Simulation summary

* sodium manganese fluoride (NaMn₂F₆) [Cmmm, orthorhombic]: r2SCAN+U maximum magnetic moment on an individual atom 4.20 μB, magnetic polarization J 0.00 T, min(E_non-FM) − EFM -9 meV per magnetic atom
* Sr4Co2Ti2O11 [I4/mmm]: r2SCAN meta-GGA maximum magnetic moment on an individual atom 1.60 μB, magnetic polarization J 0.10 T, min(E_non-FM) − EFM 149 meV per magnetic atom
* cerium nickel phosphide (Ce₆Ni₆P₁₇) [I4̄3m, cubic]: r2SCAN meta-GGA (remark: the magnetic order is undecided) maximum magnetic moment on an individual atom 0.91 μB, magnetic polarization J 0.04 T, unsigned degree of spin polarisation at EF 9 %
* Ba₈PdTe₅O₂₄ [R3m, rhombohedral]: r2SCAN meta-GGA maximum magnetic moment on an individual atom 1.26 μB, magnetic polarization J 0.04 T
* Hf3CoNi2Ga3 [P-62m]: r2SCAN meta-GGA (remark: the magnetic order is undecided) maximum magnetic moment on an individual atom 0.87 μB, magnetic polarization J 0.00 T, unsigned degree of spin polarisation at EF 0.0 %, min(E_non-FM) − EFM -2 meV per magnetic atom
* iron nickel antimonide (FeNiSb₂) [Pmma, orthorhombic]: r2SCAN meta-GGA maximum magnetic moment on an individual atom 2.41 μB, magnetic polarization J 0.00 T, unsigned degree of spin polarisation at EF 0.0 %, min(E_non-FM) − EFM -79 meV per magnetic atom
* cesium thallium nickel oxide (Cs₂TlNiO₄) [P1̄, triclinic]: r2SCAN+U (remark: the magnetic order is undecided) maximum magnetic moment on an individual atom 0.84 μB, magnetic polarization J 0.06 T, min(E_non-FM) − EFM 0.0 meV per magnetic atom
* cobalt indium chloride (CoInCl₃) [Pnma, orthorhombic]: r2SCAN+U maximum magnetic moment on an individual atom 2.65 μB, magnetic polarization J 0.00 T, min(E_non-FM) − EFM -70 meV per magnetic atom
* cerium uranium oxide (CeU₂O₇) [Imm2, orthorhombic]: r2SCAN+U maximum magnetic moment on an individual atom 0.92 μB, min(E_non-FM) − EFM 1 meV per magnetic atom
* NiMn2O4 [Imma]: r2SCAN+rVV10 maximum magnetic moment on an individual atom 3.75 μB, magnetic polarization J 0.97 T, min(E_non-FM) − EFM -82 meV per magnetic atom [observed: NiMn2O4 (Fd-3m): saturation moment per atom 0.0943 μB (cation distribution parameter y = 0.80)]
* manganese oxide (Mn₇O₁₂) [P1̄, triclinic]: r2SCAN+U maximum magnetic moment on an individual atom 4.10 μB, magnetic polarization J 1.41 T, min(E_non-FM) − EFM 3 meV per magnetic atom
* ramsdellite MnO₂: r2SCAN+U+rVV10 maximum magnetic moment on an individual atom 2.58 μB, magnetic polarization J 0.00 T, min(E_non-FM) − EFM -26 meV per magnetic atom [observed: MnO2 (P42/mnm): ordered moment 2.34 μB (for Mn)]
* Lu2TcO5 [C2/m]: r2SCAN meta-GGA maximum magnetic moment on an individual atom 1.12 μB, magnetic polarization J 0.23 T
* LaGd₃O₄Br₄ [Amm2, orthorhombic]: r2SCAN+D3 maximum magnetic moment on an individual atom 6.85 μB, magnetic polarization J 0.00 T, min(E_non-FM) − EFM -4 meV per magnetic atom
* lanthanum vanadium nitride (La₅V₄N₁₀) [I4/mmm, tetragonal]: DFT (PBE) maximum magnetic moment on an individual atom 0.54 μB, magnetic polarization J 0.00 T, unsigned degree of spin polarisation at EF 0.0 %, min(E_non-FM) − EFM -4 meV per magnetic atom
* lithium manganese chloride (LiMn₂Cl₆) [Fdd2, orthorhombic]: r2SCAN+U maximum magnetic moment on an individual atom 4.43 μB, magnetic polarization J 0.50 T, min(E_non-FM) − EFM 1.8 meV per magnetic atom
* HfMnCo₂ intermetallic [Fm3̄m, cubic]: r2SCAN meta-GGA maximum magnetic moment on an individual atom 3.49 μB, magnetic polarization J 1.09 T, unsigned degree of spin polarisation at EF 64 %, min(E_non-FM) − EFM 149 meV per magnetic atom
* iron oxide (Fe₁₁O₁₆) [C2, monoclinic]: r2SCAN+U maximum magnetic moment on an individual atom 3.97 μB
* nickel chromium fluoride (NiCrF₆) [I4/m, tetragonal]: r2SCAN+U maximum magnetic moment on an individual atom 1.74 μB, magnetic polarization J 0.44 T, min(E_non-FM) − EFM 12 meV per magnetic atom
* orthorhombic LuMnO₃: r2SCAN+U+rVV10 maximum magnetic moment on an individual atom 3.33 μB, magnetic polarization J 0.86 T, min(E_non-FM) − EFM 4 meV per magnetic atom [observed: ordered moment 3.37 μB (for Mn, 8 K, neutron powder diffraction)]
* W₂Co₃Ni₃ intermetallic [P6₃/mmc, hexagonal]: r2SCAN meta-GGA maximum magnetic moment on an individual atom 0.14 μB, magnetic polarization J 0.00 T, unsigned degree of spin polarisation at EF 9 %, min(E_non-FM) − EFM 0.0 meV per magnetic atom
* silver fluoride (Ag₃F₈) [P1̄, triclinic]: HSE06 hybrid DFT maximum magnetic moment on an individual atom 0.62 μB, magnetic polarization J 0.06 T
* chromium rhenium oxide (Cr₃ReO₈) [P2/m, monoclinic]: r2SCAN meta-GGA maximum magnetic moment on an individual atom 2.12 μB, magnetic polarization J 0.87 T, unsigned degree of spin polarisation at EF 97 %, min(E_non-FM) − EFM 11.9 meV per magnetic atom
* iron antimonide (FeSb₃) [Im3̄, cubic]: r2SCAN meta-GGA maximum magnetic moment on an individual atom 1.70 μB, magnetic polarization J 0.00 T, unsigned degree of spin polarisation at EF 0.0 %, min(E_non-FM) − EFM -42 meV per magnetic atom
* palladium chromium fluoride (PdCrF₆) [P1̄, triclinic]: r2SCAN+U maximum magnetic moment on an individual atom 2.29 μB, magnetic polarization J 0.00 T, min(E_non-FM) − EFM -31 meV per magnetic atom
* strontium manganese oxide (SrMn₂O₄) [Ama2, orthorhombic]: PBE+U maximum magnetic moment on an individual atom 3.38 μB, magnetic polarization J 0.00 T, min(E_non-FM) − EFM -5 meV per magnetic atom
* manganese iron cobalt phosphide (MnFeCo₂P₂) [P2₁/m, monoclinic]: DFT (PBE) maximum magnetic moment on an individual atom 2.63 μB, magnetic polarization J 0.89 T, unsigned degree of spin polarisation at EF 22 %, min(E_non-FM) − EFM 111 meV per magnetic atom
* Fe₃Ni intermetallic [Pm3̄m, cubic]: r2SCAN meta-GGA maximum magnetic moment on an individual atom 3.04 μB, magnetic polarization J 2.35 T, unsigned degree of spin polarisation at EF 64 %, min(E_non-FM) − EFM 87 meV per magnetic atom
* B2 ZrCo [Pm3̄m, cubic]: r2SCAN meta-GGA maximum magnetic moment on an individual atom 1.50 μB, magnetic polarization J 0.35 T, unsigned degree of spin polarisation at EF 56 %
* titanium telluride (Ti₅Te₆) [C2/m, monoclinic]: r2SCAN+D4 maximum magnetic moment on an individual atom 1.33 μB, magnetic polarization J 0.08 T, unsigned degree of spin polarisation at EF 39 %, min(E_non-FM) − EFM -48 meV per magnetic atom
* cobalt vanadium oxide (Co₂V₂O₇) [C2/m, monoclinic]: DFT (PBE) maximum magnetic moment on an individual atom 2.40 μB, magnetic polarization J 0.00 T, min(E_non-FM) − EFM -11 meV per magnetic atom
* K2Co(CO3)2 [P21]: r2SCAN+rVV10 maximum magnetic moment on an individual atom 2.57 μB, magnetic polarization J 0.00 T